{"compound": "BaPdAgIn", "space_group": "R3m", "method": "WC", "V/N [Å^3/atom]": 26.6}
{"compound": "CaBiSe3", "space_group": "C2/m", "method": "DFT (r2SCAN)", "V/N [Å^3/atom]": 31.4}
{"compound": "Ta2O5", "space_group": "Pmmn", "system": "-2% uniaxial strain along [001]", "experimental value": "unstrained Ta2O5 (Pmmm): volume 12.73 Å³/atom (diffraction)", "method": "DFT (PBEsol)", "V/N [Å^3/atom]": 13.6}
{"compound": "Zr3TiS8", "space_group": "R-3m", "system": "at 8 GPa", "method": "rVV10", "V/N [Å^3/atom]": 19.8}
{"compound": "KTl2Br3", "space_group": "Immm", "method": "DFT (r2SCAN)", "V/N [Å^3/atom]": 36.9}
{"compound": "cubic BaTiO3", "space_group": "Pm-3m", "experimental value": "volume 12.86 Å³/atom (diffraction)", "method": "DFT (r2SCAN)", "V/N [Å^3/atom]": 12.7}
{"compound": "Sr3GaO", "space_group": "Pm-3m", "method": "DFT (LDA)", "V/N [Å^3/atom]": 25.1}
{"compound": "LiAg2Al3Te6", "space_group": "P31m", "method": "DFT (r2SCAN)", "V/N [Å^3/atom]": 26.9}
{"compound": "ScAlTa2O8", "space_group": "P2/m", "method": "MACE-MPA-0 (machine-learned potential)", "V/N [Å^3/atom]": 11.4}
{"compound": "La2Pd2PSbO2", "space_group": "P4mm", "method": "optPBE-vdW", "V/N [Å^3/atom]": 19.6}
{"compound": "B2PSb", "space_group": "R3m", "method": "AM05", "V/N [Å^3/atom]": 14.9}
{"compound": "ZrS2", "space_group": "Fd-3m", "method": "SevenNet-0 (machine-learned potential)", "V/N [Å^3/atom]": 23.9}
{"compound": "Rb2Cu2HfS4", "space_group": "C222", "method": "hybrid DFT (HSE06)", "V/N [Å^3/atom]": 25.0}
{"compound": "GdGa3O6", "space_group": "R3", "method": "r2SCANh", "V/N [Å^3/atom]": 10.6}
{"compound": "YLuV2Se8", "space_group": "I-4", "system": "+1.5% biaxial strain in the (001) plane", "method": "DFT (r2SCAN)", "V/N [Å^3/atom]": 25.1}
{"compound": "NiNbP2", "space_group": "P63/mmc", "experimental value": "NiNbP2 (Pnma): volume 13.78 Å³/atom (diffraction)", "method": "vdW-DF2", "V/N [Å^3/atom]": 15.4}